DFT results

At the rVV10 level, an atomically thin sheet of ordered Sn₀.₅Ge₀.₅Se [Pmc2₁] (3 layers) shows a calculated band gap of 0.52 eV.
At the GGA-PBEsol level, an atomically thin sheet of 2H-tungsten telluride (4 layers) shows a calculated band gap of 0.86 eV. Measurements on WTe2 (6-layer polytype, Pmn21) find a band gap of 0.03 eV (film, doped, 2 layers, 10 K, ARPES).
According to B3LYP+D3(BJ)-ATM, the (11-20) surface of ScInN2 [P3m1] (5.3 Å film) has a calculated band gap of 2.17 eV.
At the vdW-DF-cx level, TiWCu2 [P4mm] shows a calculated band gap of 0.00 eV.
According to HSE06@PBE, an atomically thin sheet of WSeTe [Pnnm] (1 layer) has a calculated band gap of 1.92 eV.
At the GGA-PBEsol level, ordered LiGa₀.₅Al₀.₅O₂(010) [C2/m] (7.1 Å film) shows a calculated band gap of 2.69 eV.
At the r²SCAN level, arsenopyrite-type RuSbTe shows a calculated band gap of 0.76 eV. Measurements on it find a band gap of 0.5 eV (thermal gap, from data above 500 K, resistivity vs temperature).
At the HSE06 level, rutile germania shows a calculated band gap of 3.74 eV. Measurements on GeO2 (P42/mnm) find a band gap of 4.6 eV (rutile, single crystal, spectroscopic ellipsometry).
According to GGA-PBE, MgGeP2 [I-42d] has a calculated band gap of 1.49 eV. In experiments on MgGeP2 (sphalerite, F-43m), the band gap is 2.0 eV.
At the HSE06@PBE level, ordered In₀.₅Al₀.₅N [Pmn2₁] shows a calculated band gap of 2.02 eV. When In0.5Al0.5N (alloy, wurtzite, P63mc) is measured, the optical gap is 2.56 eV (film, sputtered on sapphire, degenerate n-type 10^20-10^21 cm-3, Burstein-Moss shifted).
At the RPBE level, ZrTi₂C₃ [P-3m1] shows a calculated band gap of 0.00 eV.
According to RPBE, an atomically thin sheet of Al₄Ga₂Se₃S₃ has a calculated band gap of 2.17 eV.
According to r²SCAN, HfPt₃Se₄Te₄ [P3m1] (remark: doubtful: the gap is so narrow that the bands may be crossed or inverted) has a calculated band gap of 0.02 eV.
According to HSE06@PBE, ordered Ta₀.₇₅Nb₀.₂₅NO [P1] has a calculated band gap of 3.38 eV.
According to HSE06@PBE, cubic barium chloride(111) [Fm-3m] (4.2 Å film) has a calculated band gap of 6.35 eV.
At the r²SCAN level, Hf₃Ge₂(100) [P4/mbm] (7.2 Å film) shows a calculated band gap of 0.00 eV. Experimentally, bulk Hf3Ge2 (P4/mbm) has a band gap of 0 eV (metallic, no gap).
At the GGA-PBEsol level, NiZnGa₂(10-10) [P-3m1] (6.7 Å film) shows a calculated band gap of 0.00 eV.
At the GGA-PBEsol level, ordered Sn₀.₂₅Si₀.₇₅C(11-20) [P3m1] (6.4 Å film) shows a calculated band gap of 0.76 eV.
According to r²SCAN, Bi₃SbTe₆ [Pm] has a calculated band gap of 0.46 eV.
At the HSE06 level, ordered In₀.₅Ga₀.₅Sb [P3m1] shows a calculated band gap of 0.00 eV. As measured, In0.5Ga0.5Sb (alloy, F-43m) has a band gap of 0.34 eV.
At the HSE03 level, the (001) surface of rock-salt AgCl [Fm-3m] (13.6 Å film) shows a calculated band gap of 2.22 eV. Experiment gives bulk AgCl (rock-salt, Fm-3m) a band gap of 3.3 eV (indirect).
According to HSE06@PBE, Mg₃Zn₃Te₅Se [P31m] has a calculated band gap of 1.90 eV.
At the optB86b-vdW level, alpha-titanium(III) chloride shows a calculated band gap of 0.00 eV.
At the HSE06@PBE level, HgSbS₃ [P-1] shows a calculated band gap of 1.56 eV.
At the GGA-PBE level, LaY₃O₆(010) [Cm] (7.3 Å film) shows a calculated band gap of 2.68 eV.
At the LDA level, ordered In₀.₅Ga₀.₅As(11-20) [P3m1] (6.2 Å film) shows a calculated band gap of 0.83 eV. Measurements on In0.5Ga0.5As (alloy, F-43m) find a band gap of 0.72 eV (polycrystal, 300 K, direct, n = 5e16 to 2.5e18 cm-3, photoconductivity).
At the GGA-PBEsol level, rock-salt lithium bromide(001) (8.1 Å film) shows a calculated band gap of 4.89 eV. In experiments on bulk LiBr (NaCl structure, Fm-3m), the band gap is 7.6 eV.
At the GGA-PBE level, NbW₂(010) [Fmmm] (11.4 Å film) shows a calculated band gap of 0.00 eV.
At the HSE06@PBE level, the (110) surface of MgO [Fm-3m] (13.4 Å film) shows a calculated band gap of 3.73 eV. As measured, bulk MgO (Fm-3m) has a band gap of 7.8 eV (direct).
At the HSE06 level, GeSi₂ [I-4m2] shows a calculated band gap of 1.17 eV.
According to r²SCAN, a (101)-oriented slab of Th₂Al (about 9 Å thick, with Ga for the outermost Al) has a calculated band gap of 0.00 eV.
According to HSE06, HfSnGe₂O₈ [Cm] has a calculated band gap of 3.81 eV.